DFT results

With LAK, we obtain for Ag5PS4Cl2 in Amm2 an E$_{form}$ of -0.55 eV atom⁻¹.
Calculations on MnSnSe3 in R3 (spins alternating (0001) planes) with GGA-PBEsol yield a mean density of states in a window of roughly ±0.2 eV centred on E$_{F}$ of 0.415 states/eV per atom, a spin polarization near the Fermi level of -31.34 % and a maximum local spin moment of 3.959 μ_B.
Calculations on Ag5 Sn2 Zr1 in #25 (ε$_{biax}$ = -2% in the (100) plane) with PET-OMAD-S (machine-learned potential) (remark: doubtful: it relaxed to a cell whose proportions differ from the given one's by over 8%) yield a cell volume per atom of 18.4 Å³/atom.
In the lab, unstrained MgI2 (P-3m1) shows a volume of 34.18 Å³/atom (150 K, diffraction). Calculations on CdI2-type magnesium iodide (ε$_{biax}$ = -1% in the (0001) plane) with DFT-LDA yield a cell volume per atom of 31.1 Å³/atom.
Calculations on a sheet of Sc2Te3 (-2% uniaxial strain along a shortest lattice vector) with HSE yield a CBM depth below vacuum of 4.46 eV.
Calculations on a sheet of Sb2S3 with GGA-PBE yield a minimum optical phonon frequency ω$_{min}$ at the Γ point (imaginary modes negative) of 49.65 1/cm.
Calculations on half-Heusler ScPtSb in #216 with DFT-LDA yield a directionally averaged hole effective mass (harmonic mean) of 0.244 m_e, a G$_{VRH}$ of 60.71 GPa, an isotropic Young's modulus in the Voigt–Reuss–Hill (VRH) scheme of 158.2 GPa, a C11 of 199.5 GPa and a C12 of 100.8 GPa.
With r²SCAN, we obtain for Mg4GeSiO8 in P3m1 (on the lattice of Mg4SnSiO8) a directionally averaged hole effective mass (harmonic mean) of 4.283 m_e.
In the lab, PdTe2 (trigonal layered CdI2-type, P-3m1) shows a bulk modulus of 59 GPa (powder, 300 K, high-pressure XRD). With GGA-PBE, we obtain for palladium ditelluride (PdTe$_{2}$) in #205 (remark: doubtful: the k-mesh, or the interpolation on it, may be too coarse) a B$_{0}$ of 75 GPa.
Calculations on TlRbNiF4 in I4mm with GGA-PBEsol yield a net magnetization of 0.29 μ_B/atom.
Measurements on unstrained ZrO2 (P21/c) find a band gap of 5.5 eV. Calculations on monoclinic zirconia (ε$_{biax}$ = -1.5% in the (001) plane) with HSE06@PBE yield a calculated band gap of 5.65 eV.
Calculations on Fe3Co2Pd in P-3m1 with GGA-PBEsol yield an E$_{form}$ of 0.07 eV atom⁻¹.
Calculations on PbGeSiO6 in P2 with SevenNet-l3i5 (machine-learned potential) yield an E$_{form}$ of -1.58 eV atom⁻¹.
With DFT-LDA, we obtain for Ge2 Ta1 Ti1 in #65 (under 5 GPa pressure) (remark: doubtful) an average v$_{F}$ of 4.417 10⁵ m/s.
With PET-OMat-S (machine-learned potential), we obtain for ordered SnS$_{0.5}$Se$_{0.5}$ in #166 a B$_{0}$ of 51 GPa.
Experiment gives GaAs (F-43m) a volume of 22.59 Å³/atom (diffraction). Calculations on zinc-blende GaAs in F-43m with bond-order (force field) yield a cell volume per atom of 22.7 Å³/atom.
As measured, unstrained Se (P3121) has a volume of 27.26 Å³/atom (diffraction). Calculations on selenium (Se) in #152 (ε$_{biax}$ = +1% in the (0001) plane) with PBE+D3(BJ) yield a cell volume per atom of 24.8 Å³/atom.
Experiment gives unstrained Si3N4 (cubic spinel, Fd-3m) a band gap of 4.8 eV (powder, soft X-ray absorption and emission spectroscopy). With HSE06@PBE, we obtain for β-silicon nitride (+0.8% [0001] uniaxial strain) a calculated band gap of 5.54 eV.
Calculations on a sheet of WReS2Se2 with GGA-PBE yield an avg. NN distance r$_{NN}$ of 2.442 angstrom, a geometric thickness (center to center of the outermost atoms) of 3.478 angstrom, a unit-cell edge length a of 3.205 angstrom, a b-axis lattice constant of 5.650 angstrom and a ⟨d⟩ from the W site to its 6 NNs of 2.498 angstrom.
Calculations on SnSiC2 in P3m1 (P3m1 order with 38% unlike pairs) with GGA-PBEsol yield a cell volume per atom of 13.0 Å³/atom.
With vdW-DF-C09, we obtain for Al2PbSnO6 in P4/mmm a mean density of states in a window of roughly ±0.2 eV centred on E$_{F}$ of 0.352 states/eV per atom.
Calculations on Ag2 Cu3 Pd1 Sn2 in #6 (-2.4% uniaxial deformation along [100], cell otherwise fixed) with PET-MAD-S 1.6 (machine-learned potential) yield an E$_{strained}$ − E$_{unstrained}$ of 4.087 meV per atom and a uniaxial stress (tension positive) of -3.565 GPa.
Calculations on HfFe2 in Fd-3m with r²SCAN yield a mean density of states in a window of roughly ±0.2 eV centred on E$_{F}$ of 0.481 states/eV per atom, a spin polarization near the Fermi level of 3.34 % and a maximum local spin moment of 2.320 μ_B.
With GFN1-xTB (tight binding), we obtain for Mo2 S8 V1 W1 in #44 (remark: doubtful: it relaxed to a cell whose proportions differ from the given one's by over 8%) a cell volume per atom of 16.9 Å³/atom.
Calculations on Al1 S3 Y1 in #194 (under 2.5 GPa pressure) with GGA-PBEsol yield a cell volume per atom of 20.9 Å³/atom.
Calculations on WMoS3Se in Cm with PBE+D3(BJ) yield a calculated smallest valence-to-conduction band gap at the same k-point of 1.509 eV.
With LDA+U, we obtain for Cd1 Cl4 Ni1 in #12 (+2.4% [010] uniaxial strain) a net magnetization of 0.33 μ_B/atom.
Calculations on ordered WS$_{1.5}$Se$_{0.5}$ in #25 with r²SCAN+D3(BJ) yield a unit-cell edge length a of 3.201 angstrom, a b-axis lattice constant of 12.60 angstrom, a lattice parameter c of 5.540 angstrom, a crystallographic density D$_{x}$ of 8.067 g/cm³ and an avg. NN distance r$_{NN}$ of 2.425 angstrom.
Calculations on Hg1 Pb1 S1 Se1 in #160 with GGA-PBE yield a calculated smallest valence-to-conduction band gap at the same k-point of 0.833 eV.
In the lab, unstrained Au1 Li2 Sb1 (F-43m) shows a volume of 16.71 Å³/atom (diffraction). With MACE-MPA-0 (machine-learned potential), we obtain for Au1 Li2 Sb1 in #216 (+2.4% [111] uniaxial strain) a cell volume per atom of 18.2 Å³/atom.
Calculations on ordered Cd$_{0.25}$Zn$_{0.75}$S$_{0.75}$Se$_{0.25}$ in #156 (ε$_{biax}$ = +1.5% in the (0001) plane) with Stillinger-Weber (force field) yield a minimum optical phonon frequency ω$_{min}$ at the Γ point (imaginary modes negative) of 60.10 1/cm.
Calculations on ordered InP$_{0.5}$Sb$_{0.5}$ in #115 with GGA-PBE (remark: doubtful) yield a G$_{VRH}$ of 21.43 GPa, an isotropic Young's modulus in the Voigt–Reuss–Hill (VRH) scheme of 55.60 GPa, a C11 of 74.34 GPa, a C12 of 27.92 GPa, a C13 of 34.70 GPa and a C33 of 68.56 GPa.